Calculated properties

O5 Ta2 [Cmmm], started as Cmmm; HSE06; volume per atom: 13.7 A^3/atom [measured: O5 Ta2 (Pmmm): volume 12.73 Å³/atom (diffraction)]
SrCaMgAsP [Cmc21]; r2SCAN; average bond length from As to its 6 closest atoms: 2.950 Å
Al2 Ge1 N4 Zn1 [Pm], on the lattice of ZnAl2SnN4; PET-MAD-S 1.6+D3(BJ) (machine-learned potential); lowest zone-centre optic mode frequency (negative when imaginary): 150.8 cm^-1
Al1 C1 Hf2 [R-3m]; PET-OMat-S (machine-learned potential); bulk modulus: 132 GPa
ordered Mg0.8Zn0.2O [R-3m]; rigid-ion Morse (force field); lowest zone-centre optic mode frequency (negative when imaginary): 112.8 cm^-1
LaScPt2Zn [I-4m2]; LDA (remark: doubtful: it includes the strain energy of another functional's geometry); heat of formation: -0.93 eV atom⁻¹
3R-CuInO2, +0.5% uniaxial strain along [0001]; PBEsol; lowest zone-centre optic mode frequency (negative when imaginary): 124.9 cm^-1; mean κ_lat (T = 300 K): 28.57 W m-1 K-1; κL (⊥ c, 300 K): 24.36 W m-1 K-1; κL along the c axis at 300 K: 37.00 W m-1 K-1; directionally averaged lattice thermal conductivity at 300 K without isotope scattering: 29.20 W m-1 K-1
TaZnAl [P4/nmm], on the lattice of TaAuAl; BLYP; D(E) averaged from about 0.2 eV below to about 0.2 eV above EF: 0.485 states/eV per atom
As2 Ba2 O1 Pb2 [I4/mmm], on the lattice of Ba2Ca2As2O; r2SCAN; D(E) averaged from about 0.2 eV below to about 0.2 eV above EF: 0.090 states/eV per atom
ordered BaFeRhSb0.5As1.5 [C2]; r2SCAN; a-axis lattice constant: 5.753 Å; b-axis length: 13.03 Å; lattice parameter c: 5.756 Å; crystallographic density Dx: 7.224 g/cm3; mean NN distance: 2.599 Å; β (conventional cell): 90.43 °
PdAl5 [I4/mcm]; SG4; volume per atom: 16.7 A^3/atom
Te2Se [P63mc], at 3 GPa; r2SCAN+D3(BJ); volume strain εV: -7.766 %